When Ba2TiSnO6 (space group No. 123) (+3% uniaxial strain along [100]) is calculated with GGA-PBEsol, the hole mass (harmonic mean over directions) is 1.082 m_e, the energy relative to the unstrained cell is 9.282 meV/atom and the uniaxial stress, positive in tension is 7.480 GPa.
When PtCo2NiSi4 (space group No. 6) is calculated with PET-OMat-S (machine-learned potential) (remark: without LO-TO splitting), the top optical phonon is 431 cm-1.
We ran GGA-PBE on FeGa3 (space group No. 136) (+1.5% biaxial strain in the (001) plane) and found that its strain normal to the (001) plane is -1.508 %.
When KMnP2S7 (space group C2) is calculated with PET-OMat-S (machine-learned potential), the volume is 24.9 Å³/atom.
When AlVO3 (space group No. 221) is calculated with HSE, the largest spin moment on one atom is 1.977 μB.
As measured, FeB (Pnma) has an ordered moment of 1.1 μB (for Fe, 4 K, magnetisation). We ran GGA-PBEsol on FeB (space group No. 62) and found that its density of states at the Fermi level is 0.818 states/eV per atom, its spin polarisation near the Fermi level is -80.24 % and its largest spin moment on one atom is 1.125 μB.
We ran GGA-PBE on Hg2PBr (space group No. 156) and found that its density is 7.812 g/cm³, its mean distance to the nearest neighbour is 2.731 Å, its lattice constant a is 4.111 Å, its lattice constant c is 7.437 Å and its mean distance from the P site to its 6 nearest neighbours is 2.731 Å.
When CuNi4FeS8 (space group No. 216) is calculated with GGA-PBEsol, the density is 4.991 g/cm³, the mean distance to the nearest neighbour is 2.182 Å, the lattice constant a is 9.332 Å and the mean distance from the Ni site to its 6 nearest neighbours is 2.257 Å.
When NiAs-type CrSb (space group No. 194) is calculated with GGA-PBEsol, the net moment is 1.39 μB/atom.
When VNb3N4 (space group No. 166) (at 8 GPa) is calculated with r²SCAN, the density of states within about 0.2 eV of the Fermi level is 0.572 states/eV per atom.
In experiments on ZnS (P63mc), a = 3.82, c = 6.26 Å (wurtzite, 300 K) and the density is 4.09 g/cm³ (wurtzite 2H, X-ray density). When wurtzite ZnS (space group P63mc) is calculated with GGA-PBE, the lattice constant a is 3.845 Å, the lattice constant c is 6.305 Å, the density is 4.010 g/cm³ and the mean distance to the nearest neighbour is 2.357 Å.
Measurements on TiC (B1, Fm-3m) find a formation enthalpy of -43.9 kcal/mol (298 K). We ran DFT-LDA on TiC (space group No. 187) and found that its energy of formation is -0.22 eV/atom.